Simulation summary

Compound; Symmetry; Method; Bulk modulus K [GPa]; measured
ordered Sr0.5Ca0.5MoO4; I-4; PET-OMAD-S (machine-learned potential); 75; -
Cd4STe3; Pmm2; Stillinger-Weber (force field); 46; -
ScAu2Ga4; R-3m; DFT (PBEsol); 102; -
ordered InP0.2Sb0.8; R3m; DFT (PBEsol); 46; -
Al7Ag; P4/mmm; DFT (PBEsol); 87; -
ordered Cd0.2Hg0.8Se; Imm2; DFT (PBEsol); 52; -
HfNb3PtIn; P1; DFT (PBEsol); 167; -
ordered Hf0.5Zr0.5SeTe; P2/m; rev-vdW-DF2; 30; -
Li5AgIn2Al4Se12; I-4; MACE-MPA-0 (machine-learned potential); 35; -
MgAl2B6; R-3m; DFT (LDA); 192; -
PtAs2; C2/c; PET-OMAD-S (machine-learned potential); 97; PtAs2 (cubic pyrite, Pa-3): bulk modulus 224 GPa (powder, synchrotron X-ray diffraction in diamond anvil cell)
Pt2PdFe; P4/mmm; DFT (PBEsol); 237; -
InZn2YMg; I-4m2; hybrid DFT (HSE06); 63; -
Al4CoAs4Se; R3m; PET-OMat-S (machine-learned potential); 61; -
V3MnSe8; P-3m1; rVV10; 41; -
La4Pt3O8; I4/mmm; DFT (PBEsol); 147; -
MgY2HfO6; R-3; PET-OMAD-S+D3(BJ) (machine-learned potential); 109; -
In2CaSi2; P-3m1; PET-OMAD-S (machine-learned potential); 50; -
ordered Ba0.5Sr0.5AgP; P-3m1; PET-OMAD-S (machine-learned potential); 56; -
AuAgNi8; P2/m; EAM (force field); 129; -
SnVZr; P4/nmm; PET-MAD-S 1.6 (machine-learned potential); 121; -
Al3PtLu2; R-3m; MACE-MPA-0 (machine-learned potential); 108; -
ordered Na0.5Li1.5Se; P-4m2; DFT (PBEsol); 32; -
Ba2SbBr; R-3m; PET-OMAD-S (machine-learned potential); 22; -